Calculated properties

LDA run on Y4Rh3Pd (P4/mmm) finished: energy of formation = -0.8 eV/atom
TM run on Al4GaN2P3 (I-4m2, No. 119) finished: energy of formation = -0.6 eV/atom
PBEsol run on SnAuAgLi2S4 (I222, No. 23) finished: mean electron mass = 0.22 m_e
PET-OMAD-S (machine-learned potential) run on SnIn7Au4 (P-43m, No. 215) finished: longitudinal speed of sound in a polycrystal = 2.923 km/s, transverse speed of sound in a polycrystal = 1.167 km/s, elastic Debye temperature = 137.5 K
PBEsol run on InTi4SiC2 (P-6m2, No. 187) (remark: without LO-TO splitting) finished: top optical phonon = 648 cm-1
optB88-vdW run on Hg2Zn3S2Te3 (R3m) finished: calculated band gap = 0.0 eV
optB88-vdW run on rhombohedral BiBaO3 (R-3, No. 148), uniaxial strain ∥ [0001]: +1.6% finished: volume = 18 Å³/atom; vs measured: unstrained BiBaO3 (R-3): volume 16.58 Å³/atom (diffraction)
PBEsol run on GaB3N3P (R3m, No. 160) finished: shear modulus (Hill average) = 138.8 GPa, Young's modulus (Hill average) = 345.6 GPa, elastic constant C11 = 383.2 GPa, elastic constant C12 = 140.0 GPa, elastic constant C13 = 96.82 GPa, elastic constant C33 = 628.8 GPa
WC run on CdSnN2 (I-42d) finished: energy of formation = 0.0 eV/atom
AM05 run on Al4Ta2Sc (I4/mmm, No. 139) finished: density of states within about 0.2 eV of the Fermi level = 0.410 states/eV per atom
r2SCAN run on ThCr2Si2-type Co2SrSi2 finished: density = 5.253 g/cm³, mean distance to the nearest neighbour = 2.432 Å, lattice constant a = 3.904 Å, lattice constant c = 10.86 Å, mean distance from the Si site to its 4 nearest neighbours = 2.241 Å; vs measured: a = 3.974 Å (powder X-ray diffraction)
rVV10 run on Ti5ZrTe4 (Cmmm, No. 65) finished: bulk modulus = 50 GPa
LDA (VWN) run on Pd7Co (Fm-3m, No. 225) (remark: doubtful) finished: net moment = 0.5 μB/atom
r2SCAN run on Cs2GeF2Cl4 (I4/mmm, No. 139), under 3 GPa finished: lowest optical phonon at the zone centre (negative if imaginary) = 11.07 cm⁻¹, mean electronic relative permittivity = 2.744, long-wavelength refractive index (mean over directions) = 1.656, birefringence (extraordinary less ordinary index) = -0.067
PBEsol run on Fe2Zn2Ge (P-3m1) finished: lowest optical phonon at the zone centre (negative if imaginary) = 51.90 cm⁻¹
r2SCAN run on Sn7C (Pmm2, No. 25), uniaxially strained by +1.5% along [001], zero transverse strain finished: mean distance to the nearest neighbour = 2.540 Å, shortest distance from C to its first shell of neighbours = 2.240 Å, longest distance from C to its first shell of neighbours = 2.437 Å
DD-r²SCANH+SOC run on InKFr2H2F4 (I4/mmm, No. 139), lattice fixed to that of Fr2KBiH2F4 finished: calculated smallest direct gap = 8.483 eV
PBEsol run on Ag5Pt (P-6m2, No. 187) finished: density of states within about 0.2 eV of the Fermi level = 0.329 states/eV per atom, shear modulus (Hill average) = 43.14 GPa, Young's modulus (Hill average) = 117.5 GPa, Drude plasma energy (mean over directions) = 7.599 eV, Drude plasma energy (in the basal plane) = 8.296 eV, Drude plasma energy (along c) = 5.965 eV
r2SCAN run on Ga2InP3 (Cmc2_1, No. 36) finished: volume = 22 Å³/atom
SevenNet-0 (machine-learned potential) run on CuHfN2 (P3m1) finished: energy of formation = -0.7 eV/atom
r2SCAN run on SnPbSSe (R3m, No. 160), under 4.5 GPa finished: lattice constant a = 4.141 Å, lattice constant c = 20.28 Å, density = 7.228 g/cm³, mean distance to the nearest neighbour = 2.891 Å, shortest distance from Pb to its first shell of neighbours = 2.928 Å, longest distance from Pb to its first shell of neighbours = 3.002 Å
r2SCAN run on AlGaBP3 (P3m1, No. 156), +1.5% (0001) biaxial strain, out-of-plane dimension fixed finished: energy relative to the unstrained cell = 5.523 meV/atom, mean in-plane stress, positive in tension = 3.325 GPa
PBEsol+D3 run on BaSr3Bi2O (Immm) finished: hole mass (harmonic mean over directions) = 0.171 m_e, shear modulus (Hill average) = 24.00 GPa, Young's modulus (Hill average) = 60.35 GPa, highest zone-centre vibration of the computed cell = 304.1 cm⁻¹, Poisson's ratio (Hill average) = 0.257, longitudinal speed of sound in a polycrystal = 3.433 km/s
PBEsol run on BeSr2Sb2 (Cmc2_1, No. 36) finished: lowest optical phonon at the zone centre (negative if imaginary) = 48.01 cm⁻¹
PET-OMat-S (machine-learned potential) run on Nb4W5 (P-3m1) (remark: without LO-TO splitting) finished: top optical phonon = 235 cm-1
r²SCANh run on BaO (F-43m) finished: calculated band gap = 3.4 eV; vs measured: BaO (cubic, Fm-3m): band gap 3.8 eV (300 K)
LDA run on AuK4Cl3 (Pm-3m, No. 221) finished: mean electronic relative permittivity = 2.920, long-wavelength refractive index (mean over directions) = 1.709, birefringence (extraordinary less ordinary index) = 0.000
r2SCAN run on SnSi4C5 (Imm2) (remark: without LO-TO splitting) finished: top optical phonon = 876 cm-1
PET-MAD-S 1.6 (machine-learned potential) run on SrBaNF (R3m, No. 160) finished: lowest optical phonon at the zone centre (negative if imaginary) = 82.87 cm⁻¹
HSE06 run on Zn2Ag2Y (I4/mmm, No. 139), under biaxial strain of +2.4% in the (110) plane finished: density of states within about 0.2 eV of the Fermi level = 0.456 states/eV per atom, energy relative to the unstrained cell = 9.646 meV/atom, mean in-plane stress, positive in tension = 3.020 GPa
PBEsol run on TiCsO6I (P312, No. 149), under biaxial strain of -1% in the (0001) plane (remark: without LO-TO splitting) finished: top optical phonon = 673 cm-1
r2SCAN run on AlAuTa2 (I4/mmm, No. 139) finished: resistivity times mean free path, ρλ (along c) = 19.43 10⁻¹⁶ Ω m²